First-principles data

r2SCAN+rVV10 run on Cu₃AgCo₄ [I4/mmm] finished: density of states within about 0.2 eV of the Fermi level = 0.472 states/eV per atom, spin polarisation near the Fermi level = -45.07 %, largest spin moment on one atom = 1.966 μB
rVV10 run on SnScGeSbSe₅ [P3m1], ε_biax = +2% in the (0001) plane finished: calculated smallest direct gap = 0.637 eV
PET-OMat-S (machine-learned potential) run on Fe2CoNi [P4/mmm] finished: elastic constant C11 = 167.4 GPa, elastic constant C12 = 190.1 GPa, elastic constant C13 = 134.6 GPa, elastic constant C33 = 231.7 GPa, elastic constant C44 = 98.43 GPa
DFT (PBEsol) run on ZnCd₂CuO₄ [P3m1] finished: formation energy = -0.9 eV/atom
DFT (PBEsol) run on GeC₂O₆ [C222] finished: calculated smallest direct gap = 4.284 eV
SCAN run on SnMgAu₂Y₂ [P3m1] finished: formation energy = -0.9 eV/atom
MACE-MPA-0+D3(BJ) (machine-learned potential) run on TaNaSO₂ [P4/mmm] finished: bulk modulus = 142 GPa
DFT (PBEsol) run on Ta₂AsP [Imm2] (remark: doubtful: the k-mesh, or the interpolation on it, may be too coarse) finished: density of states within about 0.2 eV of the Fermi level = 0.135 states/eV per atom
PET-OMat-S (machine-learned potential) run on ZnCdO₂ [R3m] finished: volume = 15 Å³/atom
DFT (r2SCAN) run on Zn₂Pb₃Mg₃S₈ [C2/m] finished: volume = 21 Å³/atom
GFN1-xTB (tight binding) run on Ti₃HfO₈ [Cm] (remark: doubtful) finished: hole mass (harmonic mean over directions) = 3.271 m_e
DFT (PBE) run on InGaN₂ [P3m1] finished: volume = 14 Å³/atom
GFN1-xTB (tight binding) run on AlB7N8 [Imm2] (remark: doubtful: it relaxed to a cell whose proportions differ from the given one's by over 8%) finished: calculated band gap = 0.3 eV
optB88-vdW run on MgCu2-type SrAl2 [Fd-3m] finished: volume = 24 Å³/atom
DFT (LDA) run on AlGa₃N₄ [Amm2], +2% [010] uniaxial strain finished: hole mass (harmonic mean over directions) = 0.450 m_e
rev-vdW-DF2 run on SnGeO₂ [Cmc2₁], pressure: 3 GPa finished: volume = 15 Å³/atom
r2SCAN+rVV10 run on AlInCu₂O₄ [P3̄m1] finished: bulk modulus = 161 GPa
DFT (PBE) run on NiCo₂Fe₃ [Cmmm], ε_biax = +1.5% in the (010) plane finished: lattice constant a = 3.966 Å, lattice constant b = 11.57 Å, lattice constant c = 3.050 Å, density = 8.164 g/cm³, mean distance to the nearest neighbour = 2.454 Å, shortest distance from Co to its first shell of neighbours = 2.440 Å
PBE+D3(BJ) run on AuScH₂F₂ [R3m], pressure: 4.5 GPa finished: lattice constant a = 3.244 Å, lattice constant c = 24.10 Å, density = 6.394 g/cm³, mean distance to the nearest neighbour = 1.909 Å, shortest distance from F to its first shell of neighbours = 1.832 Å, longest distance from F to its first shell of neighbours = 2.333 Å
DFT (PBEsol) run on B2 MgAg [Pm-3m], at 6 GPa finished: volume = 16 Å³/atom [measured: MgAg (Pm-3m) at ambient pressure: volume 17.64 Å³/atom (diffraction)]
DFT (PBEsol) run on AlCuPtRh [F4̄3m], pressure: 6 GPa finished: volume = 13 Å³/atom
DFT (PBEsol) run on InGaNSb [R3m], -2.4% uniaxial strain along [0001] finished: mean transverse strain = 0.690 %
DFT (PBE) run on FeBiO₃ [R3m] finished: volume = 13 Å³/atom [measured: FeBiO3 (R3c): volume 12.48 Å³/atom (diffraction)]
DFT (r2SCAN) run on Al₂In₃Sc₂N₇ [R3m], +1.5% [0001] uniaxial strain finished: calculated band gap = 2.0 eV